PET-OMAD-S+D3(BJ) (machine-learned potential) gives ordered Sc0.6In0.4N in R-3m, rhombohedral (under uniaxial strain of -1% in the [0001] direction) an atomic volume of 11.4 Å³ per atom. SevenNet-0 (machine-learned potential) predicts that BaTiO3 in Amm2, orthorhombic has an atomic volume of 13.6 Å³ per atom. In experiments on it, the volume is 12.87 Å³/atom (diffraction). DFT (PBE) gives CdF2 in Fm-3m, cubic (in the HgF2 lattice) a minimum optical phonon frequency ω_min at the Γ point (imaginary modes negative) of 139.1 cm^-1, a ⟨ε∞⟩ of 2.884, a mean long-wavelength refractive index of 1.698 and a double refraction (ne − no) of 0.000. Measurements on unstrained CdF2 (C1 (fluorite), Fm-3m) find a refractive index of 1.56 (at 589 nm). Measurements on unstrained CdF2 (fluorite, Fm-3m) find an electronic permittivity of 2.4. GFN1-xTB (tight binding) predicts that pseudobrookite MgTi2O5 (under +4.5% shear between [010] and [001]) has an elastic strain energy of 3.941 meV per atom and a shear component of the stress tensor of 2.830 GPa.